First-principles data

Within DFT (r2SCAN), triclinic Sn₈Si₇C in P1, No. 1 is found to have an a-axis lattice constant of 4.125 angstrom, a lattice parameter b of 9.355 angstrom and a lattice parameter c of 11.03 angstrom.
A (100) thin film of Ca₄Sb₂N (~10 Å thick, indexed on the ordered crystal's axes) was studied in DFT (PBEsol), where its a-axis lattice constant equals 4.733 angstrom, its lattice parameter b equals 15.82 angstrom, its mean nearest-neighbour (NN) spacing equals 2.619 angstrom and its geometric thickness (center to center of the outermost atoms) equals 7.467 angstrom.
Within DFT (r2SCAN), O substituting for P (site 1 of 2) in La4P3F in Cmmm (1 in 12) is found to have an a-axis lattice constant of 8.412 angstrom, a lattice parameter b of 11.64 angstrom, a lattice parameter c of 4.177 angstrom, an average distance from the dopant site to its 6 nearest neighbors of 2.711 angstrom and a relative variation of the volume per atom of -1.040 %.
Within DFT (r2SCAN), B on the S site in hexagonal Hf₂S in P6₃/mmc, No. 194 (on 1 of 8 sublattice sites) is found to have an a-axis lattice constant of 3.381 angstrom, a lattice parameter c of 11.67 angstrom, an average distance from the dopant site to its 6 nearest neighbors of 2.473 angstrom and a relative variation of the volume per atom of -0.671 %.
Within DFT (r2SCAN), Sr on the Zr site (8-fold site) in hexagonal Zr₅Ge₃ in P6₃/mcm, No. 193 (on 1 of 20 sublattice sites) is found to have an a-axis lattice constant of 8.117 angstrom, a lattice parameter c of 5.682 angstrom, an average distance from the dopant site to its 8 nearest neighbors of 2.953 angstrom and a relative variation of the volume per atom of 2.024 %.
Te on the As site (7-fold site) in orthorhombic CaAs₂ in Pnma, No. 62 (on 1 of 16 sublattice sites) was studied in DFT (r2SCAN), where its a-axis lattice constant equals 6.961 angstrom, its lattice parameter b equals 3.844 angstrom, its lattice parameter c equals 10.60 angstrom, its average distance from the dopant site to its 2 nearest neighbors equals 2.791 angstrom and its relative variation of the volume per atom equals 2.120 %.
Within DFT (r2SCAN), Al substituting for Ti in a sheet of ZrTi3Se8 (1 in 9) is found to have an a-axis lattice constant of 7.244 angstrom, a geometric thickness (center to center of the outermost atoms) of 3.110 angstrom, an average distance from the dopant site to its 6 nearest neighbors of 2.577 angstrom and a ΔA_atom/A_atom of -0.296 %.
Within DFT (r2SCAN), hexagonal HfTiGe in P6̄2m, No. 189 is found to have an a-axis lattice constant of 7.047 angstrom, a lattice parameter c of 3.696 angstrom, a density of 9.371 g/cm^3, a mean nearest-neighbour (NN) spacing of 2.675 angstrom and a shortest interatomic distance of 2.551 angstrom.
Se on the S site (3-fold site) in trigonal Bi₄As₂S₃ in P3̄m1, No. 164 (on 1 of 12 sublattice sites) was studied in r²SCAN+D3(BJ), where its a-axis lattice constant equals 4.108 angstrom, its lattice parameter c equals 16.27 angstrom, its average distance from the dopant site to its 3 nearest neighbors equals 2.844 angstrom and its relative variation of the volume per atom equals 0.567 %.
Within r²SCAN+rVV10, Pb4S3Se in Pmmm is found to have an a-axis lattice constant of 4.232 angstrom, a lattice parameter b of 6.011 angstrom and a lattice parameter c of 8.467 angstrom.
monoclinic MgPb₂SnTe₄ in P2/m, No. 10 was studied in DFT (r2SCAN), where its a-axis lattice constant equals 7.758 angstrom, its lattice parameter b equals 4.487 angstrom and its lattice parameter c equals 7.817 angstrom.
trigonal CsFeS₂O₈ in P3̄, No. 147 was studied in DFT (r2SCAN) (remark: not the ground state), where its a-axis lattice constant equals 4.921 angstrom and its lattice parameter c equals 8.796 angstrom.
Ti on the Al site in monoclinic Sr₃Al₂As₄ in C2/c, No. 15 (on 1 of 8 sublattice sites) was studied in hybrid DFT (HSE06), where its a-axis lattice constant equals 13.55 angstrom, its lattice parameter b equals 10.50 angstrom, its lattice parameter c equals 6.873 angstrom, its average distance from the dopant site to its 4 nearest neighbors equals 2.532 angstrom and its relative variation of the volume per atom equals 0.562 %.
monoclinic Pb₃Sn₂S₃Te₂ in Cm, No. 8 was studied in DFT (r2SCAN), where its a-axis lattice constant equals 14.25 angstrom, its lattice parameter b equals 4.327 angstrom and its lattice parameter c equals 11.04 angstrom.
Experiment gives Zr2Co (I4/mcm) a = 6.358, c = 5.5 Å (293 K, neutron powder diffraction). Within DFT (r2SCAN), tetragonal Zr₂Co in I4/mcm, No. 140 is found to have an a-axis lattice constant of 6.295 angstrom, a lattice parameter c of 5.569 angstrom, a density of 7.266 g/cm^3, a mean nearest-neighbour (NN) spacing of 2.707 angstrom and an average bond length from Co to its 10 closest atoms of 2.723 angstrom.
monoclinic La₃Cu₂Zn₇ in C2/m, No. 12 was studied in DFT (r2SCAN), where its a-axis lattice constant equals 9.469 angstrom, its lattice parameter b equals 5.465 angstrom, its lattice parameter c equals 9.299 angstrom, its density equals 7.351 g/cm^3, its mean nearest-neighbour (NN) spacing equals 2.729 angstrom and its interaxial angle β in the conventional cell equals 109.9 deg.